Calculated properties

formula & space group & case & expt. & theory & volume [Å³/atom] \\
\hline
BTaO$_{4}$ & I4$_{1}$/amd & - & volume 8.82 Å³/atom (diffraction) & DFT (r2SCAN) & 9 \\
SnO & Cmc2$_{1}$ & - & volume 19.88 Å³/atom (diffraction) & rev-vdW-DF2 & 18 \\
Ga$_{2}$AlAsSb$_{2}$ & Imm2 & -2% equibiaxial strain in (001) & - & MS2 & 26 \\
LuInSn & Imma & - & - & revPBE & 27 \\
ordered Sn$_{0.25}$Ge$_{0.75}$S & C2/m & - & - & PET-OMAD-S (machine-learned potential) & 20 \\
KLaTi$_{2}$O$_{6}$ & Amm2 & - & - & SevenNet-l3i5 (machine-learned potential) & 12 \\
SnSi3Ge4 & P1 & Cm order with 42% unlike pairs & - & DFT (r2SCAN) & 23 \\
KLaRu$_{2}$O$_{6}$ & I$\bar{4}$2m & -0.75% equibiaxial strain in (001) & - & DFT-PBEsol & 12 \\